crystal & symmetry & system & functional & remark & result & expt. \\
\hline
PdF4 & R-3 & - & DFT-r2SCAN & - & shear modulus 25 GPa; elastic modulus (E) 63 GPa & - \\
YZr2CuGa2 & Cmcm & - & DFT-r2SCAN & - & net magnetic moment μ 0.00 Bohr magnetons per atom & - \\
WOCl4 & I4 & - & GW (G0W0@r2SCAN) & - & calculated energy band gap 3.61 eV & - \\
yavapaiite-type BaMo(PO4)2 & - & - & r2SCAN+U & - & net magnetic moment μ 0.00 Bohr magnetons per atom & - \\
TlMn2F5 & Imm2 & - & r2SCAN+U & - & heat of formation -2.60 eV/atom & - \\
Mn2ScOsO6 & R3 & - & r2SCAN+U & - & net magnetic moment μ 0.00 Bohr magnetons per atom & - \\
TlInS2-II & R-3m & - & r2SCANh & - & net magnetic moment μ 0.00 Bohr magnetons per atom & - \\
berlinite-type BPO4 & - & - & GW (G0W0@r2SCAN) & - & calculated energy band gap 11.07 eV & - \\
Ba2ZrGeO6 & Fm-3m & - & DFT-r2SCAN & - & ρ_calc 6.71 g/cm³; signed distance to the hull of all other phases (positive above) 32 meV atom⁻¹; cohesive energy (E_coh) 6.09 eV/atom & - \\
PbAu2Se2 & I41/amd & - & r2SCAN+rVV10 & - & net magnetic moment μ 0.00 Bohr magnetons per atom & - \\
NaLiCu2F6 & Pc & - & DFT-r2SCAN & - & heat of formation -2.31 eV/atom & - \\
Ni6Ge2Si & P-62m & - & DFT-r2SCAN & - & bulk modulus B 187 GPa & - \\
Gd2Co6Ni9Rh2 & R-3m & - & DFT-PBE & - & max. atomic moment 7.04 μ_B; magnetisation μ_0M 0.04 T; abs(P(E_F)) 63 %; energy of the lowest non-ferromagnetic order relative to the ferromagnetic state -7 meV per magnetic atom & - \\
UCoSi2 & Cmcm & no spin & DFT-r2SCAN & - & ρ_calc 9.54 g/cm³; cohesive energy (E_coh) 5.33 eV/atom; electronic DOS g(E_F) 1.319 per eV per atom & - \\
Pd3In & P63/mmc & - & DFT-PBE & - & heat of formation -0.43 eV/atom & Pd3In (I4/mmm): formation enthalpy = -0.5509 eV/atom (powder, 320 K, liquid-tin solution calorimetry) \\
La2CuSbS5 & Ima2 & - & r2SCAN+rVV10 & - & volume 23.6 A^3/atom & - \\
AsSeS & P3121 & - & DFT-r2SCAN & - & cohesive energy (E_coh) 2.86 eV/atom & - \\
Gd2Y3P4 & R-3m & - & r2SCAN+rVV10 & - & ρ_calc 5.23 g/cm³; signed distance to the hull of all other phases (positive above) 27 meV atom⁻¹; cohesive energy (E_coh) 5.61 eV/atom; electronic DOS g(E_F) 0.34 per eV per atom & - \\
MnRhP & P4/nmm & - & r2SCAN+rVV10 & - & net magnetic moment μ 1.11 Bohr magnetons per atom & MnRhP (P-62m): saturation moment per atom = 1 μB (4.2 K, magnetization) \\
URuP & Pnma & - & DFT-r2SCAN & the crystal is unstable & exothermicity of the reaction with ice 3.59 eV per molecule & - \\
BaO & P63/mmc & - & DFT-PBE & - & volume 21.6 A^3/atom & - \\
TiCo2Sn2 & P-3m1 & - & DFT-r2SCAN & - & bulk modulus B 144 GPa & - \\
Cs4CaCr3Cl12 & Im-3 & - & DFT-r2SCAN & - & net magnetic moment μ 0.60 Bohr magnetons per atom & - \\
CsPt2Ga2 & I4/mmm & - & DFT-r2SCAN & - & net magnetic moment μ 0.00 Bohr magnetons per atom & - \\